First-principles data

* KO8Ru2Sr (C2/m): DFT (r2SCAN) volume 16.9 Å³ per atom
* Ba2RhPtIn6 (Immm): DFT (r2SCAN) volume 28.2 Å³ per atom
* I3O9Tb (P21/c): DFT (r2SCAN) volume 15.2 Å³ per atom [expt.: volume = 15.23 Å³/atom (diffraction)]
* CoO5PZn (P-1): r2SCAN+U volume 10.7 Å³ per atom